| Crystal | Symmetry | Case | observed | Functional | Atomic volume [Å^3/atom] |
|---|---|---|---|---|---|
| TiAl3-type VPt3 | - | +2% biaxial strain in the (100) plane | unstrained VPt3 (I4/mmm): volume = 14.58 Å³/atom (diffraction) | DFT-HSE06 | 15.1 |
| CaLaNi2Si4 | Amm2 | at 6 GPa | - | PET-MAD-S 1.6 (machine-learned potential) | 16.3 |
| Ti4AsInN2 | P-6m2 | - | - | DFT-PBEsol | 13.3 |
| K2HOCl | P2_1/m | - | - | DFT-PBEsol | 20.5 |
| Zn4Hg2Se2TeS3 | C2 | - | - | DFT-PBEsol | 23.5 |
| MgScCu2 | Fm-3m | +1% biaxial strain in the (111) plane | - | DFT-HSE06 | 16.7 |
| ordered Si0.5Ge0.5 | P6_3mc | -0.5% biaxial strain in the (10-10) plane | - | DFT-HSE06 | 21.2 |
| GeSiC | Imm2 | +1.5% uniaxial strain along [100] | - | optB88-vdW | 14.8 |
| Ga3PAs2 | Pmm2 | - | - | N12 | 21.6 |
| KZrF5 | Immm | - | KZrF5 (P-1): volume = 13.64 Å³/atom (293 K, diffraction) | DFT-r2SCAN | 20.2 |
| NaBa4CuC2O10 | I-42m | at 12 GPa | - | DFT-PBEsol | 12.7 |
| Au2In | Fd-3m | - | - | DFT-PBEsol | 19.8 |
| Bi2OS2 | Cmc2_1 | - | - | DFT-PBEsol | 21.7 |
| NbCuNi6 | Cmmm | - | - | DFT-HSE06 | 11.4 |
| ordered AgBa0.5Sr0.5Sb | P-4m2 | - | - | DFT-PBEsol | 31.8 |
| ordered In0.2Ga0.8P | R3m | +2% uniaxial strain along [0001] | - | DFT-PBEsol | 21.4 |
| CdSiN2 | I-42d | - | - | TPSS | 12.0 |
| CuMoF6 | R-3 | - | - | DFT-r2SCAN | 12.7 |
| Ti4CP2N | P-3m1 | - | - | PET-OMAD-S (machine-learned potential) | 12.0 |
| B3Al2N3P2 | R3m | - | - | DFT-PBEsol | 10.1 |
| Mg2AuCu3 | R-3m | - | - | LAK | 15.8 |
| NaHClBr | Cm | - | - | PET-OMAD-S (machine-learned potential) | 25.7 |
| TiGe | P2_13 | - | - | MACE-MPA-0 (machine-learned potential) | 16.0 |
| double antiperovskite Li6OSI2 | - | - | - | DFT-PBEsol | 16.7 |